Calculated properties

Formula, Space group, Case, lab value, Theory, Remark, Result
Li12B2P6O16, P2_1, -, -, "r²SCAN with independent particles and HSE06's gap, at long wavelengths", -, long-wave birefringence by independent particles 0.216; long-wave refractive index by independent particles 1.84
FeO, Fm-3m, temperature: 300, -, "PET-OMat, anharmonic (SCPH), static frequency at 300 K, on a structure that the potential relaxed and DFT didn't", -, static frequency of the lowest optical mode at Γ at 300 K by SCPH in a learned potential 280 cm⁻¹
Ta4Ba3KO12 (411), Im-3m, -, -, r²SCAN, -, surface energy 1.3 J/m2
GaS, Pnnm, -, GaS (P63/mmc): volume = 21.57 Å³/atom (diffraction), r²SCAN, -, volume 23 Å³/atom
AcKS2, I4_1/amd, -, -, r²SCAN+rVV10, -, energy of formation -2.2 eV/atom
half-Heusler NbCoSb, F-43m, -, -, r²SCAN, -, shear modulus 58 GPa; Young's modulus 156 GPa
CuPd3H4, Pbam, -, -, r²SCAN, -, calculated band gap 0.0 eV
TaAuLi2Te4, P-42m, compare: mixture, -, LDA, -, volume in LDA 30.21 Å³ per atom; formation energy in LDA -0.452 eV per atom
AlNiCo3Fe2Si, R3m, -, -, r²SCAN, -, largest atomic moment 3.11 μB; magnetisation 1.44 T; size of the spin polarisation at Fermi level 62 %; lead of parallel spins over the best other order 19 meV per magnetic atom
Zr6Y2N7, Fm-3m, -, -, PBEsol, -, volume 13 Å³/atom
GaCu2BS4, Pna2_1, -, -, r²SCAN, -, bulk modulus 100 GPa
GeSiB39As39 (010), Pmm2, -, -, r²SCAN, may be polar, surface energy 1.6 J/m2